SrSc2Ac2O7 [I4/mmm]; DFT (PBE); calculated minimum direct band gap: 3.53 eV
CaB2O4 [Pbcn]; r2SCAN meta-GGA; volume: 11 Å3/atom [experiment: volume = 10.98 Å³/atom (diffraction)]
lithium strontium vanadate [Pna2₁]; r2SCAN meta-GGA; density ρ: 3.65 g/cm^3; energy above the lowest-energy combination of other phases: 20 meV/atom; cohesive energy per atom: 5.66 eV/atom
RbInS₂ [I4̄2d]; r2SCAN+rVV10; density ρ: 3.73 g/cm^3; energy above the lowest-energy combination of other phases: 49 meV/atom; cohesive energy per atom: 3.54 eV/atom
K4As2O7I2 [C2]; r2SCAN meta-GGA; magnetic moment per atom: 0.0 μB per atom
Lu3Ag3Sn2Se8 [R-3m]; HSE06 hybrid DFT; calculated band gap: 0.8 eV
RbBrO3 [R3m]; HSE06 hybrid DFT; calculated minimum direct band gap: 5.40 eV
PbHfCl₆ [Amm2]; HSE06 hybrid DFT; calculated minimum direct band gap: 2.61 eV